| compound | symmetry | case | experiment | method | result |
|---|---|---|---|---|---|
| Lu8B18O27Cl24 | P31m, #157 | - | - | r²SCAN+rVV10 | calculated min. direct gap 4.63 eV |
| Fe3Cr2O7F7 | P-1, #2 | - | - | DFT (PBE) | crystallographic density Dx 3.02 g/cm³; ΔE vs. competing phases 23 meV/atom; cohesive energy (E_coh) 4.65 eV/atom |
| NiTe3 | R-3c, #167 | - | - | r²SCAN+rVV10 | formation energy -0.08 eV/atom |
| BaCu2Se2 | Pnma, #62 | - | band gap = 1.63 eV (diffuse reflectance) | hybrid DFT (HSE06) | calculated min. direct gap 1.75 eV |
| AcOI | Pnma | - | - | DFT (PBE) | formation energy -2.61 eV/atom |
| LiBaInSb2 | P2/m, #10 | without spin polarization | - | DFT (r2SCAN) | volume 32.3 Å^3/atom |
| Cs6AuO2Br | P-6m2 | - | - | hybrid DFT (HSE06) | calculated band gap 2.64 eV |
| CsGeF5 | P63/m | - | - | DFT (PBE) | crystallographic density Dx 3.30 g/cm³; ΔE vs. competing phases 2 meV/atom; cohesive energy (E_coh) 4.10 eV/atom |
| LaTeBr | Pnma, #62 | - | - | r²SCAN+D4 | energy required to release solid Br 2.55 eV per Br atom; first-step mass loss due to Br release 23.1 % |
| BaPbMn2O6 | P63/mmc, #194 | - | - | DFT (PBE) | formation energy -1.84 eV/atom |
| As2Te9Cl4 | C2, #5 | - | - | hybrid DFT (HSE06) | calculated band gap 1.36 eV |
| K2TiO3 | Cmcm | - | density = 3.1 g/cm³ (orthorhombic, 298 K) | DFT (r2SCAN) | crystallographic density Dx 3.04 g/cm³; ΔE vs. competing phases -49 meV/atom; cohesive energy (E_coh) 5.14 eV/atom |
| BaCuGa3N4 | Cm | - | - | hybrid DFT (HSE06) | calculated min. direct gap 1.31 eV |
| KPaCl6 | F-43m, #216 | - | - | hybrid DFT (HSE06) | calculated min. direct gap 4.23 eV |
| NaMnF4 | P21/c, #14 | double counting: following, kelvin: 600 | - | PBEsol+DMFT at 600 K, paramagnetic | calculated paramagnetic-phase band gap from dynamical mean-field theory 3.4 eV; largest dynamically screened local magnetic moment along a single axis in the paramagnetic phase (DMFT) 3.9 Bohr magnetons; maximum DMFT instantaneous local moment √⟨m_z²⟩ 3.98 Bohr magnetons |
| SrTb2Mg2 | I4/mmm | - | - | DFT (PBE) | shear elastic modulus 17 GPa; Young's modulus E 44 GPa |
| SbTe | P-3m1, #164 | - | - | r²SCAN+D4 | volume 32.7 Å^3/atom |
| Y2Th5O13 | P1 | compare: mixture | - | DFT (PBEsol) | GGA-PBEsol bandgap Eg 3.60 eV |
| CrGa4 | Im-3m, #229 | - | - | DFT (r2SCAN) | magnetization M 0.00 μB per atom |
| NiIn2S4 | Imma | - | - | r²SCAN+rVV10 | formation energy -0.70 eV/atom |
| LuHSe | P-6m2, #187 | - | - | r²SCAN+rVV10 | volume 15.4 Å^3/atom |
| AgRe2O8 | P-4m2, #115 | - | - | DFT (r2SCAN) | site magnetic moment (max.) 0.47 Bohr magnetons; saturation magnetization 0.00 T; energy advantage of parallel spin alignment over the best alternative arrangement -2 meV per magnetic atom |
| BiCl3 | R-3, #148 | - | - | HSE06+D3 | calculated band gap 4.02 eV |
| NbI3Br | C2/m, #12 | - | - | r²SCAN+rVV10 | crystallographic density Dx 5.27 g/cm³; ΔE vs. competing phases 6 meV/atom; cohesive energy (E_coh) 3.22 eV/atom |
| BeAl2TiO6 | P-1, #2 | - | - | DFT (r2SCAN) | shear elastic modulus 142.6 GPa; Young's modulus E 354 GPa |
| CaLu2O2F4 | P-3m1, #164 | - | - | hybrid DFT (HSE06) | magnetization M 0.00 μB per atom |
| Na2Ir(OH)6 | P-1, #2 | - | - | r²SCAN+rVV10 | formation energy -1.23 eV/atom |
| BaPa2O6 | Fm-3m, #225 | - | - | DFT (r2SCAN) | crystallographic density Dx 7.02 g/cm³; ΔE vs. competing phases 111 meV/atom; cohesive energy (E_coh) 7.18 eV/atom |
| CsCaNi4As4 | P4/mmm | - | - | DFT (r2SCAN) | magnetization M 0.00 μB per atom |
| RbAlF4 | I4/mcm, #140 | - | - | DFT (r2SCAN) | formation energy -3.65 eV/atom |
| La2CoNiZn2 | Pmc21, #26 | - | - | DFT (PBE) | volume 19.7 Å^3/atom |
| RbSrF3 | R-3, #148 | - | - | DFT (r2SCAN) | volume 21.7 Å^3/atom |